PuNi$_4$ (space group C2/m) | r²SCAN | enthalpy of formation: -0.2 eV/atom
BiScS$_3$ (space group R3c) | r²SCAN | enthalpy of formation: -1.3 eV/atom
CsNdNb2O7 (space group Pmc21) | HSEsol | enthalpy of formation: -3.0 eV/atom
Cu4Mo5O17 (space group P-1) | r²SCAN+U | enthalpy of formation: -1.6 eV/atom
Ca$_2$Nb$_2$O$_7$ (space group Cmcm) | r²SCANh | enthalpy of formation: -3.2 eV/atom; vs observed: Ca2Nb2O7 (P21): formation enthalpy = -3346 kJ/mol (298.15 K)
SrCd$_2$ZnSe$_4$ (space group I$\bar{4}$) | r²SCAN+rVV10 | enthalpy of formation: -1.0 eV/atom
ScRu$_3$Al$_2$ (space group Cmmm) | PBEsol | enthalpy of formation: -0.6 eV/atom
Y$_3$BC$_3$ (space group P4/mmm) | r²SCAN | enthalpy of formation: -0.6 eV/atom
CuPO3F (space group P-1) | r²SCAN+U+rVV10 | enthalpy of formation: -2.0 eV/atom
Zr4Ga3Ge (space group Pmm2) | r²SCAN | enthalpy of formation: -0.8 eV/atom
Ba$_3$MgIr$_2$O$_9$ (space group P6$_3$/mmc) | r²SCAN | enthalpy of formation: -2.2 eV/atom
NiSb$_2$O$_4$ (space group P4$_2$/mbc) | r²SCAN+U | enthalpy of formation: -1.4 eV/atom
Ag$_2$In$_2$GeS$_6$ (space group Cc) | r²SCAN+rVV10 | enthalpy of formation: -0.5 eV/atom
Hf$_3$CN$_2$ (space group Immm) | r²SCAN | enthalpy of formation: -1.7 eV/atom
antiperovskite Ti$_3$TlC | r²SCAN | enthalpy of formation: -0.5 eV/atom
ZnGaSbTe (space group R3m) | HSE06+D3 | enthalpy of formation: -0.3 eV/atom